DFT results

According to DFT-HSE06, BeCu₂GeS₄ (space group I4̄) (temperature: 300) has a lattice thermal conductivity along c at 300 K by the Boltzmann equation in HSE06 of 7.35 W/(m K).
According to r2SCAN+U, VCr₂Li₃O₆ (space group C2/m) has a volume of 8.8 Å³/atom.
At the DFT-HSE06 level, GaZn₂AgS₄ (space group I4̄) shows a calculated band gap of 2.49 eV.
According to r2SCAN+rVV10, Hg4ZnTe5 (space group R3m) has a density of 7.49 g/cm³, an energy above competing phases of 14 meV/atom and a cohesive energy of 1.94 eV/atom.
According to PBEsol, with the gap widened to HSE06's, GaZn₂CuTe₄ (space group I4̄2m) has an electronic permittivity with the gap widened to HSE06's of 8.7 and a static permittivity with the gap widened to HSE06's of 11.1.
At the r2SCAN+DMFT at 600 K level, Ru₃Bi₃O₁₁ (space group Pn3̄) shows a resistivity's change with a tenth of the assumed scattering rate of 33 % and a paramagnet's electronic thermal conductivity at 600 K by DMFT of 2.6 W/(m K).
According to DFT-HSE06, NaInCl3 (space group R3) has a calculated least direct gap of 3.57 eV and a calculated band gap with spin-orbit coupling of 3.43 eV.
According to DFT-r2SCAN, Heusler MnNi₂Ge (space group Fm3̄m) has a net moment of 1.08 μB/atom.
According to DFT-r2SCAN, Pt₂AgSe₃ (space group P3̄m1) has a lattice thermal conductivity along a at 300 K by the Boltzmann equation in r2SCAN of 2.77 W/(m K), a lattice thermal conductivity along b at 300 K by the Boltzmann equation in r2SCAN of 2.77 W/(m K), a lattice thermal conductivity along c at 300 K by the Boltzmann equation in r2SCAN of 0.70 W/(m K), a free path beyond which half of the heat is carried at 300 K by the Boltzmann equation in r2SCAN of 15.8 nm, a mean lattice thermal conductivity with one isotope of each element at 300 K by the Boltzmann equation in r2SCAN of 2.13 W/(m K) and a share of the heat-carrying phonons' scattering that is by four-phonon collisions at 300 K by the Boltzmann equation in r2SCAN of 19.1 %.
According to DFT-r2SCAN, Sc2CoIn (space group P4/mmm) has a volume of 19.1 Å³/atom.
At the DFT-HSE06 level, BaMgO2 (space group P3121) shows a calculated least direct gap of 4.82 eV.
According to DFT-r2SCAN, MgSb2O6 (space group P42/mnm) has a lattice thermal conductivity along a at 300 K by the Boltzmann equation in r2SCAN of 27.51 W/(m K), a lattice thermal conductivity along b at 300 K by the Boltzmann equation in r2SCAN of 27.51 W/(m K), a lattice thermal conductivity along c at 300 K by the Boltzmann equation in r2SCAN of 33.03 W/(m K), a free path beyond which half of the heat is carried at 300 K by the Boltzmann equation in r2SCAN of 112.0 nm, a mean lattice thermal conductivity with one isotope of each element at 300 K by the Boltzmann equation in r2SCAN of 29.82 W/(m K) and a share of the heat-carrying phonons' scattering that is by four-phonon collisions at 300 K by the Boltzmann equation in r2SCAN of 2.6 %.
According to DFT-r2SCAN, Nb₄BaK₃O₁₂ (space group Im3̄m) has a density of 5.21 g/cm³, an energy above competing phases of 0 meV/atom, a cohesive energy of 6.10 eV/atom and a states at Fermi level of 0.15 per eV per atom.
According to r2SCAN+U, Ba2PrV3O11 (space group P21/c) has an energy of formation of -3.02 eV/atom.
At the DFT-r2SCAN level, the Nb₃YO₉ (102) surface (space group P2₁/m) shows a surface energy of 0.99 J/m2.
At the DFT-r2SCAN level, Hf4N3 (space group C2/m) shows a root-mean-square Fermi velocity of 4.95 10⁵ m/s, a plasma frequency along a of 3.44 eV, a plasma frequency along b of 4.30 eV and a plasma frequency along c of 4.42 eV.
According to r2SCAN with independent particles and HSE06's gap, where absorption reaches 1 per μm, BaTa2V2O11 (space group R-3m) (remark: 0.40 eV above the gap) has a photon energy at which absorption reaches 1 per μm of 4.51 eV.
At the DFT-HSE06 level, potassium holmium double tungstate (space group C2/c) (remark: 4f moments left out) shows a net moment of 0.00 μB/atom.
According to Meep, on r2SCAN, AuMnSe₄ (space group P2/m) has a wire-grid extinction ratio at 365 nm of 22.7 dB and a wire-grid transmittance at 365 nm of 66 %.
According to r2SCAN+rVV10, Cd₂KBr₅ (space group P2₁/m) has a density of 4.15 g/cm³, an energy above competing phases of 75 meV/atom and a cohesive energy of 2.60 eV/atom.
At the DFT-r2SCAN level, ZnRu₃Nb₂ (space group Cmmm) shows a net moment of 0.00 μB/atom.
At the DFT-r2SCAN level, the TaGaSrO₅ (110) surface (space group C2/c) shows a surface energy of 1.17 J/m2.
According to DFT-r2SCAN, the (10-11) surface of Co4Ga3Ge (space group R3) has a surface energy of 1.56 J/m2.
At the DFT-PBEsol level, the (10-10) surface of Sc5MgIn3 (space group P63/mcm) shows a work function of 4.08 eV.
According to DD-RSH-CAM with spin-orbit coupling, AsSe₂ (space group P2₁) has a calculated excess of the least direct gap over the band gap by DD-RSH-CAM of 0.05 eV.
At the DFT-r2SCAN level, GaNbRh₂ (space group I4/mmm) shows a volume of 14.7 Å³/atom.
According to r2SCAN+U with independent particles and r2SCAN+U's gap, Magnéli phase tetravanadium heptoxide has a spread of the onset of absorption between polarisations of 0.17 eV, an electronic permittivity by independent particles of 11.36, an absorption coefficient at 589 nm of 13.77 per μm and a limiting solar efficiency of a film 50 nm thick of 2.39 %.
At the r2SCAN, at 300 K with vibrations level, zinc-blende boron phosphide (space group F4̄3m) shows a volume at 300 K with vibrations by r2SCAN of 11.79 Å³ per atom. Experimentally, it has a volume of 11.68 Å³/atom (diffraction).
At the the study of a defect (r2SCAN, against HSE06's band edges) level, a missing copper atom (v_Cu) in stannite-type CdCu₂SiTe₄ shows a defect's formation energy in mid-gap, under the growth that favours it of 0.00 eV.
At the DFT-r2SCAN level, BaSb2O(BO3)2 (space group Cmcm) shows an energy of formation of -2.24 eV/atom.
According to r2SCAN+rVV10, GaY₃O₆ (space group Cmc2₁) (along: 0 1 0) has an ideal tensile strength of 16.5 GPa and a tensile strain at the peak stress of 16 %.
According to G0W0@r2SCAN, PbSb₂Te₄ (space group R3̄m) has a calculated band gap by G0W0 of 0.59 eV.